Simulation summary

Compound	Symmetry	System	Functional	Remark	Result	lab value
N5Sc4Y	I4/mmm	-	PET-OMAD-S (machine-learned potential)	-	ΔHf -2.01 eV/atom	-
HfPtSi2	Pmc2_1	-3.6% biaxial strain in the (010) plane	PET-OMat-S (machine-learned potential)	-	average volume per atom 15.9 Å³ per atom	-
Li2NbO6Ta	R3	+1% uniaxial strain along [0001]	DFT-PBE	-	average volume per atom 10.9 Å³ per atom	-
willemite-II silicon nitride	-	at 4 GPa	DFT-PBEsol	without LO-TO splitting	ω_max(Γ) 939 1/cm	Si3N4 (beta, P63/m) at ambient pressure: highest zone-centre phonon = 1045 cm⁻¹ (ceramic, 300 K, micro-Raman)
CuAu-type GaInP2	-	-	DFT-PBEsol	-	density 4.531 g cm⁻³; average distance from each atom to its closest neighbor 2.415 Å; a-axis lattice constant 3.987 Å; unit cell dimension c 5.684 Å; P-site bond length averaged over the 4 nearest neighbours 2.450 Å	-
TaNbN2	Pc	-	MACE-MPA-0 (machine-learned potential)	-	wavenumber of the lowest-lying optical phonon at the Brillouin zone centre (negative if imaginary) 117.6 1/cm	-
AlTiW	P-6m2	-	DFT (r2SCAN)	-	N(EF) 0.397 states/eV per atom; average electron speed at the Fermi level 5.321 10⁵ m/s	-
GaAlPSb	P3m1	+3% biaxial strain in the (0001) plane	PET-OMAD-S (machine-learned potential)	-	average volume per atom 25.5 Å³ per atom	-
Fe2LaO6Y	R32	-	DFT-PBE	-	density 6.355 g cm⁻³; average distance from each atom to its closest neighbor 2.038 Å; a-axis lattice constant 5.494 Å; unit cell dimension c 13.06 Å; Fe-site bond length averaged over the 6 nearest neighbours 1.969 Å	-
S3SeSn2	Cm	Cm order with 33% unlike pairs	PBE+D3(BJ)	-	ΔHf -0.48 eV/atom	-
Pb6S5Se	C2/m	-1.5% biaxial strain in the (100) plane	PET-OMat-S (machine-learned potential)	-	ΔE vs. the undeformed cell 3.531 meV per atom; average in-plane stress (σxx + σyy)/2 (tensile > 0) -1.392 GPa	-
HfO8Ti3	C222	-3% biaxial strain in the (100) plane	DFT-PBEsol	-	longest O–neighbour distance in the first coordination sphere 2.078 Å; out-of-plane strain normal to (100) 3.439 %	-